{"compound": "ordered Hg0.5Zn0.5Te", "space_group": "P63mc", "method": "DFT-PBEsol", "Voigt–Reuss–Hill shear modulus [GPa]": 17.39, "isotropic Young's modulus in the Voigt–Reuss–Hill (VRH) scheme [GPa]": 46.18, "elastic tensor component C11 [GPa]": 67.40, "elastic tensor component C12 [GPa]": 34.96, "elastic tensor component C13 [GPa]": 29.03, "elastic tensor component C33 [GPa]": 81.49}
{"compound": "ordered GaP0.5As0.5", "space_group": "P3m1", "method": "GFN1-xTB (tight binding)", "Voigt–Reuss–Hill shear modulus [GPa]": 33.03, "isotropic Young's modulus in the Voigt–Reuss–Hill (VRH) scheme [GPa]": 84.31, "elastic tensor component C11 [GPa]": 113.0, "elastic tensor component C12 [GPa]": 42.65, "elastic tensor component C13 [GPa]": 33.83, "elastic tensor component C33 [GPa]": 118.2}
{"compound": "SnGe4C", "space_group": "C2", "method": "SevenNet-l3i5 (machine-learned potential)", "Voigt–Reuss–Hill shear modulus [GPa]": 11.96, "isotropic Young's modulus in the Voigt–Reuss–Hill (VRH) scheme [GPa]": 31.93}
{"compound": "hexagonal cadmium sulfide", "method": "DFT (LDA)", "Voigt–Reuss–Hill shear modulus [GPa]": 17.97, "isotropic Young's modulus in the Voigt–Reuss–Hill (VRH) scheme [GPa]": 49.32, "elastic tensor component C11 [GPa]": 88.93, "elastic tensor component C12 [GPa]": 54.47, "elastic tensor component C13 [GPa]": 47.43, "observed": "shear modulus 15 GPa (hexagonal, 293 K, polycrystal average from single-crystal data), Young's modulus 45 GPa, C11 86.5 GPa (greenockite, single crystal, 298 K), C12 50.4 GPa (wurtzite), C13 45.67 GPa (B4 (α-ZnS type), 300 K)"}
{"compound": "Hf4TaC5", "space_group": "R-3m", "method": "PET-OMAD-S (machine-learned potential)", "Voigt–Reuss–Hill shear modulus [GPa]": 170.3, "isotropic Young's modulus in the Voigt–Reuss–Hill (VRH) scheme [GPa]": 414.8, "elastic tensor component C11 [GPa]": 462.3, "elastic tensor component C12 [GPa]": 122.3, "elastic tensor component C13 [GPa]": 151.8, "elastic tensor component C33 [GPa]": 427.7}
{"compound": "Pd", "space_group": "Fm-3m", "method": "PET-MAD-S 1.6 (machine-learned potential)", "Voigt–Reuss–Hill shear modulus [GPa]": 39.28, "isotropic Young's modulus in the Voigt–Reuss–Hill (VRH) scheme [GPa]": 109.6, "elastic tensor component C11 [GPa]": 199.1, "elastic tensor component C12 [GPa]": 161.8, "elastic tensor component C44 [GPa]": 64.27, "VRH Poisson's ratio": 0.395, "observed": "shear modulus 48.3 GPa, Young's modulus 121 GPa (fcc, 293 K, dynamic), C11 226.2 GPa (280 K), C12 176.1 GPa (0 K, low-temperature limit), C44 71.73 GPa (single crystal, 300 K), Poisson's ratio 0.39 (296 K, annealed)"}
{"compound": "wurtzite Si0.5Ge0.5", "method": "PET-OMat-S (machine-learned potential)", "Voigt–Reuss–Hill shear modulus [GPa]": 51.93, "isotropic Young's modulus in the Voigt–Reuss–Hill (VRH) scheme [GPa]": 125.4, "total energy with respect to the Cm structure [meV atom⁻¹]": 14.25}
{"compound": "PtCuIn", "space_group": "F-43m", "method": "MACE-MPA-0 (machine-learned potential)", "Voigt–Reuss–Hill shear modulus [GPa]": 9.54, "isotropic Young's modulus in the Voigt–Reuss–Hill (VRH) scheme [GPa]": 27.78, "elastic tensor component C11 [GPa]": 111.2, "elastic tensor component C12 [GPa]": 100.8, "elastic tensor component C44 [GPa]": 14.25, "VRH Poisson's ratio": 0.456}
{"compound": "ordered NaTa0.5Nb0.5N2", "space_group": "C2/m", "method": "PET-OMat-S (machine-learned potential)", "Voigt–Reuss–Hill shear modulus [GPa]": 89.50, "isotropic Young's modulus in the Voigt–Reuss–Hill (VRH) scheme [GPa]": 218.1}
{"compound": "ordered ZnSe0.75Te0.25", "space_group": "Pmm2", "method": "PET-MAD-S 1.6 (machine-learned potential)", "Voigt–Reuss–Hill shear modulus [GPa]": 28.37, "isotropic Young's modulus in the Voigt–Reuss–Hill (VRH) scheme [GPa]": 72.83, "VRH Poisson's ratio": 0.284, "vL (polycrystal) [km/s]": 4.174, "polycrystalline shear wave velocity [km/s]": 2.294, "θD^el [K]": 263.5}
{"compound": "PbSiC2", "space_group": "P-6m2", "method": "rev-vdW-DF2", "Voigt–Reuss–Hill shear modulus [GPa]": 23.48, "isotropic Young's modulus in the Voigt–Reuss–Hill (VRH) scheme [GPa]": 62.83, "elastic tensor component C11 [GPa]": 279.0, "elastic tensor component C12 [GPa]": 170.2, "elastic tensor component C13 [GPa]": 7.03, "elastic tensor component C33 [GPa]": 24.97}
{"compound": "RbTaF3", "space_group": "Pm-3m", "system": "on the lattice of RbVF3", "method": "MACE-MPA-0 (machine-learned potential)", "Voigt–Reuss–Hill shear modulus [GPa]": 31.09, "isotropic Young's modulus in the Voigt–Reuss–Hill (VRH) scheme [GPa]": 76.18, "elastic tensor component C11 [GPa]": 98.28, "elastic tensor component C12 [GPa]": 20.15, "elastic tensor component C44 [GPa]": 26.68, "VRH Poisson's ratio": 0.225}